| compound | symmetry | system | functional | remark | calculated energy gap [eV] | expt. |
|---|---|---|---|---|---|---|
| Rb2TeI6 | Fm-3m | on the r2SCAN+rVV10 structure | PBE0 | - | 2.30 | Rb2TeI6 (P4/mnc): optical gap 1.46 eV (300 K, diffuse reflectance) |
| monoclinic dilithium carbonate | - | - | DFT (PBE) | - | 5.12 | optical gap 7.5 eV (roughly, between 7.1 and 7.6 eV by the onset's assumed shape, at 295 K, by reflection electron energy loss spectroscopy) |
| Fe₄O₅ | Cmcm | - | r2SCAN+D3 | - | 0.00 | - |
| BaLa₂In₂S₇ | Pbam | on the r2SCAN structure | G0W0 from r2SCAN | - | 2.64 | - |
| Er-211 | Pnma | - | BLYP | 4f levels left out | 0.82 | - |
| europium oxysulfate | C2/c | - | rev-vdW-DF2 | - | 0.00 | - |
| perovskite neodymium scandium oxide | - | on the r2SCAN structure | PBE0 | 4f levels left out | 6.91 | NdScO3 (Pnma): band gap 5.52 eV (film, ellipsometry) |
| paraguanajuatite (bismuth triselenide) | - | - | r2SCANh | - | 1.21 | band gap 0.27 eV (tetradymite, 298 K) |
| arsenic(III) iodide | R3̄ | - | hybrid DFT (HSE06) | - | 3.14 | band gap 2.31 eV (90 K, indirect, optical absorption) |
| Mg3Al2Si3O12 | Ia-3d | on the r2SCAN structure | hybrid DFT (HSE06) | - | 7.06 | band gap 8.7 eV (pyrope, 300 K, normal-incidence specular reflectance) |
| marcasite-type ruthenium diantimonide | - | on the r2SCAN structure | LC-ωPBE | - | 4.59 | band gap 0.29 eV (marcasite, single crystal, electrical resistivity) |
| mercury(II) sulfate | Pmn2₁ | - | r2SCAN0 | - | 4.42 | band gap 4.13 eV (298 K, UV-Vis-NIR transmittance) |
| Zn2PN3 | Cmc21 | on the r2SCAN structure | r2SCAN0 | - | 5.18 | band gap 3.7 eV (powder, diffuse reflectance) |
| RbTbSe2 | R-3m | on the r2SCAN+rVV10 structure | hybrid DFT (HSE06) | 4f levels left out | 2.66 | - |
| alpha-ThSi2-type lanthanum disilicide | I4₁/amd | - | r2SCAN0 | - | 0.00 | band gap 0 eV (a metal, no gap) |
| BaSm₂Ti₄O₁₂ | Pm | - | HSEsol | 4f levels left out | 3.83 | - |
| HgCdSBr | Cmmm | on the r2SCAN+rVV10 structure | HSE06 with spin-orbit coupling | - | 0.00 | HgCdSBr (orthorhombic): band gap 2.41 eV |
| CsYHgSe3 | Cmcm | - | rVV10 | - | 1.19 | band gap 2.54 eV (single crystal, (001) face, single-crystal optical absorption) |
| RbSc(SeO₃)₂ | P6₃mc | on the r2SCAN structure | HSE06 with spin-orbit coupling | - | 5.93 | optical gap 4.9 eV (298 K, UV-vis diffuse reflectance) |
| rubidium calcium trifluoride | Pm3̄m | - | DFT (LDA) | - | 6.64 | band gap 10.9 eV |
| sillenite Bi₁₂TiO₂₀ | - | - | r2SCANh | - | 3.57 | band gap 3.1 eV (optical absorption edge) |
| RbInS2 | C2/c | - | DFT (PBEsol) | - | 2.15 | - |
| Sr₂Si₅N₈ | Pmn2₁ | on the r2SCAN structure | hybrid DFT (HSE06) | - | 4.46 | optical gap 4.4 eV (approximate, reflection spectrum) |
| Ba₂V₂Te₂O₁₁ | P2₁/m | - | rVV10 | - | 3.12 | - |